Computed values

Formula; Symmetry; Case; Theory; Remark; Result; measured
CeHf7O16; P1; -; r2SCAN; -; volume 11.5 Å³/atom; -
austinite (calcium zinc arsenate hydroxide); -; -; GLLB-SC; -; computed excess of the least direct gap over the band gap in GLLB-SC 0.00 eV; -
rhombohedral Zn5Se4S; R3m, #160; -; HSE06; -; computed band gap 2.40 eV; ZnS0.2Se0.8 (P63mc): band gap = 2.84 eV (nanostructure, UV-vis absorption edge)
tetragonal BaCs2Br4; I-42d, #122; -; TASK; -; computed excess of the least direct gap over the band gap in TASK 0.08 eV; -
Ca2FeN2; C2/m; -; r2SCAN; -; magnetic moment 0.00 μB/atom; -
GaSn2Bi; I-42d; -; r2SCAN; -; "density 6.33 g/cm³; energy above competing phases 50 meV/atom; cohesive energy 2.87 eV/atom; states at Fermi level 0.09 per eV per atom"; -
Al2GeTe; I-42d; -; Boltzmann equation in the hybrid HSE06; -; "share of the lattice thermal conductivity that is tunnelling between modes at 300 K by the Boltzmann equation in HSE06 0.63 %; ratio of the best direction's lattice thermal conductivity to the worst's at 300 K by the Boltzmann equation in HSE06 1.08; lattice thermal conductivity in HSE06 at 300 K in the worst direction 21.37 W/(m K); mean width of the phonons, as a share of their frequency, at 300 K by the Boltzmann equation in HSE06 0.74 %; mean lattice thermal conductivity at 300 K by the Boltzmann equation in HSE06 22.47 W/(m K)"; -
β-barium orthotitanate; -; -; r2SCAN+rVV10; -; formation energy -3.34 eV/atom; formation enthalpy = -2243 kJ/mol (298 K)
monoclinic Al2Ge2O7; C2/c, #15; -; DD-r2SCANH with spin-orbit coupling; -; computed band gap 7.73 eV; -
BaNb2O6; Pmma; -; HSE06 with spin-orbit coupling; -; computed band gap 3.27 eV; BaNb2O6 (C2221): band gap = 3.84 eV (powder, diffuse reflectance)
orthorhombic Mo3Nb4Ti; Pmmm, #47; -; linear response in r2SCAN; -; electron-phonon coupling λ 0.67; -
cubic Cu22Si7; Fm-3m, #225; -; r2SCAN; -; bulk modulus 144 GPa; -
cubic HgZr3O; Pm-3m, #221; -; PBEsol; -; "resistivity times mean free path 11.5 10⁻¹⁶ Ω m²; resistivity times mean free path, along the best axis 11.5 10⁻¹⁶ Ω m²; resistivity times mean free path, along the worst axis 11.5 10⁻¹⁶ Ω m²; spin polarisation of the current, negative for the minority spin 0.00 %"; -
YWB4; Pbam; -; HSE06; -; computed least direct gap 0.55 eV; -
monoclinic Y4TeS5; C2/m, #12; -; r2SCAN; -; "shear modulus 25 GPa; Young's modulus 63 GPa"; -
monoclinic Pt5La7; C2/m, #12; -; r2SCAN; -; formation energy -1.08 eV/atom; -
hexagonal Sc4CaGe3O13; P6_3, #173; -; Boltzmann equation in r2SCAN; -; "share of the lattice thermal conductivity that is tunnelling between modes at 300 K by the Boltzmann equation in r2SCAN 36.32 %; ratio of the best direction's lattice thermal conductivity to the worst's at 300 K by the Boltzmann equation in r2SCAN 1.88; lattice thermal conductivity in its worst direction at 300 K by the Boltzmann equation in r2SCAN 1.85 W/(m K); mean width of the phonons, as a share of their frequency, at 300 K by the Boltzmann equation in r2SCAN 2.96 %; mean lattice thermal conductivity in r2SCAN at 300 K 2.39 W/(m K)"; -
monoclinic BiLa2O5; P2_1/c, #14; -; r2SCAN; -; formation energy -2.73 eV/atom; -
hexagonal HoCsO2; P6_3/mmc, #194; -; HSE06; 4f levels left out; computed band gap 4.16 eV; -
trigonal HgAs2; P-3m1, #164; -; r2SCAN+D4; -; magnetic moment 0.00 μB/atom; -
trigonal barium antimonate (BaSb2O6); P-31m, #162; -; HSE06; -; computed least direct gap 4.99 eV; -
TbS2; P21/c; gap: HSE06, wavelength: 633, thickness: 500; an independent-particle absorption spectrum (r2SCAN+rVV10, shifted to HSE06's gap); 4f levels left out; "computed height of the onset of absorption above the band gap 1.63 eV; refractive index at 633 nm 3.18; birefringence at 633 nm 0.723"; -
tetragonal Bi2LaO4Cl; P4/mmm, #123; -; r2SCAN+rVV10; -; "shear modulus 35 GPa; Young's modulus 91 GPa"; -
AgSbTe; C2/m; -; r2SCAN; -; bulk modulus 26 GPa; -